Calculated properties

AgCl6Cs2Ir [P-3m1] / SCAN (remark: doubtful: it includes the strain energy of another functional's geometry) / ΔEf: -1.34 eV per atom
CsLiZnS2 [I-4m2] / HISS+SOC / calculated bandgap: 4.23 eV
BeCdSe4Zn2 [P-42m] / r2SCAN / lowest optical-branch frequency at the BZ center (negative for an imaginary mode): 59.26 cm⁻¹ / mean high-frequency relative permittivity: 6.237 / mean long-wavelength refractive index: 2.497
Zn2Sn2Bi3As [C2] / LDA / N(E) within ~0.2 eV of EF: 0.050 states/eV per atom
AgSnY [F-43m] / PET-OMat-S (machine-learned potential) / lowest optical-branch frequency at the BZ center (negative for an imaginary mode): 132.6 cm⁻¹
AlFe2Zr2 [Immm] / HSE12 / bulk modulus: 160 GPa
KNbO3 [R-3] / PBEsol (remark: without LO-TO splitting) / top zone-centre optical mode: 772 cm⁻¹ [expt.: KNbO3 (orthorhombic perovskite, Amm2): highest zone-centre phonon 601 cm⁻¹ (ceramic, Raman)]
Cd3Pt2 [P-3m1] / PET-OMat-S (machine-learned potential) / cell volume per atom: 20.5 Å^3/atom